DFT-PBE run on niccolite (AsNi) finished: cell volume per atom = 14.6 A^3/atom [measured: volume 14.07 Å³/atom (diffraction)]
GFN1-xTB (tight binding) run on AlGa2In3N6 in P31m, No. 157 finished: cell volume per atom = 14.9 A^3/atom
EAM (force field) run on AgAu2Pt3 in C2, No. 5 finished: cell volume per atom = 15.6 A^3/atom
PET-OMat-S (machine-learned potential) run on Cd4Mg3Se3Te5Zn in Pm, No. 6 finished: cell volume per atom = 32.1 A^3/atom
WC run on Li2TaNbO6 in R-3 finished: cell volume per atom = 10.6 A^3/atom
SCAN run on AlGaIn2P4 in Pm, No. 6 finished: cell volume per atom = 22.7 A^3/atom
SevenNet-0 (machine-learned potential) run on Al2CuNiPt in P3m1, No. 156 finished: cell volume per atom = 14.8 A^3/atom
DFT-PBEsol run on Ga3As2Sb in Imm2 finished: cell volume per atom = 24.5 A^3/atom
DFT-PBEsol run on Al6VY in I4mm, No. 107 finished: cell volume per atom = 16.8 A^3/atom
MACE-MPA-0 (machine-learned potential) run on As5Ga3In3P in Cm, No. 8 finished: cell volume per atom = 26.3 A^3/atom
DFT-r2SCAN run on Ge2LiN3 in Cmc21, No. 36 finished: cell volume per atom = 11.1 A^3/atom
EAM (force field) run on AlCu in R-3m finished: cell volume per atom = 13.0 A^3/atom [measured: AlCu (C2/m): volume 14.03 Å³/atom (diffraction)]
DFT (LDA) run on SiGe5 in I-4m2 finished: cell volume per atom = 21.4 A^3/atom
SevenNet-0 (machine-learned potential) run on CuNi in P-6m2, No. 187 finished: cell volume per atom = 11.2 A^3/atom
DFT-PBEsol run on Ge3Pb in P3m1, No. 156 finished: cell volume per atom = 27.0 A^3/atom
DFT-PBEsol run on Ti2CN in Pmmn finished: cell volume per atom = 9.6 A^3/atom
DFT-PBE run on NaHg in Cmcm finished: cell volume per atom = 26.6 A^3/atom [measured: volume 25.26 Å³/atom (diffraction)]
DFT-PBEsol run on SiGeO4 in Pnc2 finished: cell volume per atom = 8.5 A^3/atom
PET-OMat-S (machine-learned potential) run on Cl12Cs3KLa2Li2 in P-4m2, No. 115 finished: cell volume per atom = 31.5 A^3/atom
DFT-PBEsol run on SiTi in Cmmm, No. 65 finished: cell volume per atom = 14.1 A^3/atom
DFT-PBEsol run on ferroelectric orthorhombic O2Zr finished: cell volume per atom = 11.2 A^3/atom [measured: volume 11.28 Å³/atom (diffraction)]
DFT-PBEsol run on AuCuSn2 in P-3m1, No. 164 finished: cell volume per atom = 20.3 A^3/atom
DFT-PBEsol run on NaLi2AgCl4 in R3m finished: cell volume per atom = 18.8 A^3/atom
DFT-PBE run on TaTiAl8 in P2/m finished: cell volume per atom = 16.8 A^3/atom